Calculations on Ga4As3P (P-43m) with PBEsol yield a Poisson's ratio (Voigt–Reuss–Hill average) of 0.240, an empirically predicted hardness H_V of 6.867 GPa, an isotropic aggregate V_P of 5.139 km/s, a v_t (polycrystal) of 3.004 km/s and a Θ_D (elastic) of 353.8 K.
With PBEsol, we obtain for NbN (Fm-3m) a Poisson's ratio (Voigt–Reuss–Hill average) of 0.306, an isotropic aggregate V_P of 7.950 km/s, a v_t (polycrystal) of 4.200 km/s and a Θ_D (elastic) of 638.5 K. As measured, NbN (Fm-3m) has a Poisson's ratio of 0.26 (sound velocity) and a Debye temperature of 363 K (calorimetric, heat capacity). As measured, NbN (hexagonal epsilon-NbN, P63/mmc) has a longitudinal speed of sound of 8.77 km/s (ceramic, 300 K, ultrasonic interferometry) and a transverse speed of sound of 4.91 km/s (ceramic, 300 K, ultrasonic interferometry).